Computed values

- ReMoB2 [Amm2], fixed ReCrB2 cell: hybrid DFT (HSE06) calculated band gap E_g 0.00 eV
- V2IrC [R3m], uniaxial [11-20] strain of -0.5%: r²SCAN+SOC calculated band gap E_g 0.00 eV
- Hf4ZnGeC2 [P-6m2]: v2-sregTM (remark: doubtful: the average over energy may be far from the value at the Fermi level itself, and can even change the other way) mean density of states in a window of roughly ±0.2 eV centred on E_F 0.418 states/eV per atom
- GeSe2 [I-42d]: rVV10 (remark: doubtful: it relaxed to a cell whose proportions differ from the given one's by over 8%) calculated lowest direct band-gap energy E_dir 1.109 eV; vs experimental value: GeSe2 (P21/c): band gap = 2.74 eV (at an unstated temperature)
- Sc2GeTe [P63/mmc]: DFT (r2SCAN) (remark: without LO-TO splitting) highest phonon wavenumber at q = 0 (without LO–TO splitting) 269 cm-1
- ZnCdP4 [Pc], under +1.5% shear between [010] and [001]: HISS calculated lowest direct band-gap energy E_dir 2.765 eV
- CsRbAu2Br2F4 [Cm]: DFT-PBEsol Hill-averaged shear modulus G_H 3.14 GPa, polycrystalline Young's modulus (Hill) 8.41 GPa, ν_VRH 0.337, polycrystalline P-wave velocity 1.576 km/s, isotropic aggregate V_S 0.782 km/s, Debye temperature derived from elastic moduli 86.68 K
- LaNiSn [P63/mmc]: hybrid DFT (HSE06) V/N 23.6 Å3/atom